{"formula": "SbNi3O6", "sg": "R3", "xc": "PBE+U", "volume per atom [A^3/atom]": 10.6}
{"formula": "Sn2GeSi2", "sg": "R3m", "case": "-2% biaxial strain in the (0001) plane", "xc": "GFN1-xTB (tight binding)", "volume per atom [A^3/atom]": 26.0}
{"formula": "VMo2IrO8", "sg": "Imm2, no. 44", "case": "P = 10 GPa", "xc": "GGA-PBEsol", "volume per atom [A^3/atom]": 10.1}
{"formula": "MgZnSSe", "sg": "P3m1, no. 156", "xc": "MACE-MPA-0 (machine-learned potential)", "volume per atom [A^3/atom]": 23.5}
{"formula": "ordered Na0.5Li0.5S", "sg": "P3m1, no. 156", "case": "(0001) biaxial strain, ε = +0.75%", "xc": "PET-OMat-S (machine-learned potential)", "volume per atom [A^3/atom]": 20.0}
{"formula": "In2AlP3", "sg": "P3m1", "case": "+1% biaxial strain in the (11-20) plane", "xc": "GFN1-xTB (tight binding)", "volume per atom [A^3/atom]": 24.9}
{"formula": "LiCH3O3", "sg": "Pna21", "xc": "PBE+D3(BJ)", "volume per atom [A^3/atom]": 9.6}
{"formula": "KTlIn2C2", "sg": "P-6m2", "xc": "GGA-PBEsol", "volume per atom [A^3/atom]": 21.2}
{"formula": "ordered Sc0.6In0.4N", "sg": "C2/m, no. 12", "xc": "PET-OMAD-S (machine-learned potential)", "volume per atom [A^3/atom]": 11.7}
{"formula": "TiMo", "sg": "C2/m, no. 12", "case": "uniaxial strain ∥ [001]: +1.5%", "xc": "PET-OMat-S (machine-learned potential)", "volume per atom [A^3/atom]": 16.3}
{"formula": "KLaTe2", "sg": "R-3m, no. 166", "case": "uniaxial strain ∥ [1-100]: +3%", "xc": "revPBE", "volume per atom [A^3/atom]": 41.7, "measured": "unstrained KLaTe2 (R-3m): volume 38.36 Å³/atom (diffraction)"}
{"formula": "rock-salt ZnO", "sg": "Fm-3m", "xc": "LDA", "volume per atom [A^3/atom]": 9.3, "measured": "ZnO (P63mc): volume 11.80 Å³/atom (diffraction)"}
{"formula": "ordered Sr0.25Ca0.75Si2", "sg": "C222, no. 21", "case": "uniaxial strain ∥ [010]: -2.4%", "xc": "GGA-PBEsol", "volume per atom [A^3/atom]": 20.6}
{"formula": "AuCdSn2", "sg": "P-6m2, no. 187", "case": "ordered, space group P-6m2, 25% unlike pairs", "xc": "PET-OMAD-S (machine-learned potential)", "volume per atom [A^3/atom]": 24.3}
{"formula": "ordered Hg0.5Zn0.5Te", "sg": "R3m, no. 160", "xc": "PET-OMAD-S (machine-learned potential)", "volume per atom [A^3/atom]": 31.2}
{"formula": "Ho4Mn7Sn6", "sg": "Im-3m, no. 229", "xc": "GGA-PBE", "volume per atom [A^3/atom]": 20.3}